First-principles data

Compound	Space group	System	Theory	Remark	Result	experiment
C2N4O4S3	C2/c	-	DFT-LDA	-	theoretical minimum direct energy gap 1.700 eV	-
intermetallic TiMnIrRu	P4̄3m	-	HSE03	-	DOS within ~0.4 eV of EF 0.470 states/eV per atom; electron spin polarization in an energy window around EF 53.36 %; largest local magnetic moment (spin contribution) 4.187 μ_B	-
intermetallic UCoGa₅	P4/mmm	uniaxial strain ∥ [001]: +3%	PET-OMat-S (machine-learned potential)	-	lowest ω_opt(Γ) (< 0 if imaginary) 99.51 1/cm	-
In₂Al₄As₅P	P3m1	-	SOGGA	-	theoretical energy band gap 0.78 eV	-
intermetallic Co₆AgAl₂	Fmmm	-	HSE12s	-	theoretical energy band gap 0.00 eV	-
lutetium tantalum oxide Lu₆TaO₁₂	R3̄	in the Y₆TaO₁₂ lattice	r2SCAN meta-GGA	doubtful: the average over energy may be far from the value at the Fermi level itself, and can even change the other way	DOS within ~0.4 eV of EF 0.553 states/eV per atom	-
indium(II) telluride	-	nanosheet	r2SCAN meta-GGA	-	average in-plane Young's modulus Y2D 45.32 N/m	-
YGeTaO₆	P3̄1c	-	HSE06 hybrid DFT	-	theoretical energy band gap 5.25 eV	-
intermetallic RhAgNiAl₅	P3m1	-	MS-PBEl	-	DOS within ~0.2 eV of EF 0.234 states/eV per atom	-
MoNi3Ge2Si2	Amm2	-	r2SCAN meta-GGA	-	V/N 13.0 Å³ per atom	-
niobium vanadium selenide Nb₃VSe₁₀	Pm	biaxially strained by -1% in the (001) plane	r2SCAN+D3(BJ)	-	distance from Nb to its farthest first-shell neighbor 2.901 Å; out-of-plane strain ε⊥ for the (001) orientation 1.339 %	-
C12H12N2Te2	P-1	+1.2% uniaxial strain along [001]	DD-RSH-CAM	-	theoretical minimum direct energy gap 3.134 eV	-
dimanganese trisulfide	R3̄c	biaxially strained by -0.5% in the (0001) plane	MACE-MPA-0 (machine-learned potential)	-	V/N 16.1 Å³ per atom	-
beta2-Na₂UF₆	-	-	SevenNet-0 (machine-learned potential)	-	V/N 13.3 Å³ per atom	Na2UF6 (P3): volume = 13.01 Å³/atom (diffraction)
Li₂PbSnS₂Se₂	P4̄2m	ordered P2 structure with 67% unlike-atom pairs	PBE0	doubtful: it includes the strain energy of another functional's geometry	energy difference ΔE with respect to the C2 ordered configuration 10.44 meV/atom	-
GaAlBSb₃	Cc	ordered P1 structure with 71% unlike-atom pairs	HSE06 hybrid DFT	-	formation energy per atom 0.01 eV per atom	-